Computed values

* AuMgNNi₂ (space group P4/mmm), Cd substitutional on Mg, 1 in every 6 substituted: DFT-r2SCAN cell length a 3.813 Å, c lattice constant 4.194 Å, average bond length at the dopant site (2 nearest neighbors) 2.210 Å, lattice volume change on a per-atom basis 1.521 %
* Ca₂S₆Y₃ (space group C2/m): DFT-r2SCAN cell length a 6.830 Å, cell parameter along the b axis 11.81 Å, c lattice constant 6.916 Å
* YScCO (space group C2/m): DFT-r2SCAN cell length a 6.145 Å, cell parameter along the b axis 3.548 Å, c lattice constant 11.56 Å, calculated density 4.334 g/cm³, average nearest-neighbor distance 2.216 Å, mean Sc–neighbor distance (4 nearest neighbors) 2.213 Å
* B₂Ir₅Mg₂Zn (space group P4/mbm): DFT-r2SCAN cell length a 9.386 Å, c lattice constant 2.923 Å
* InIr₂U₂ (space group P4/mbm): DFT-PBEsol cell length a 7.598 Å, c lattice constant 3.459 Å [expt.: a = 7.596 Å (X-ray diffraction)]
* 6H-Ba₄O₉Ta₂ (space group P6₃/m), Sr substitutional on Ta, 1 in every 4 substituted: DFT-r2SCAN cell length a 6.110 Å, c lattice constant 17.21 Å, average bond length at the dopant site (3 nearest neighbors) 2.432 Å, lattice volume change on a per-atom basis 4.631 %
* CCePRu₂ (space group Cmcm): DFT-PBEsol cell length a 3.819 Å, cell parameter along the b axis 10.96 Å, c lattice constant 7.002 Å, calculated density 8.736 g/cm³, average nearest-neighbor distance 2.137 Å, mean Ce–neighbor distance (4 nearest neighbors) 2.646 Å [expt.: a = 3.89 Å (on the paper's own axes)]
* C11b Cr2Al (space group I4/mmm), Ir substituting for Al, 1 in 9: DFT-r2SCAN cell length a 2.921 Å, c lattice constant 8.680 Å, average bond length at the dopant site (14 nearest neighbors) 2.714 Å, lattice volume change on a per-atom basis -0.025 %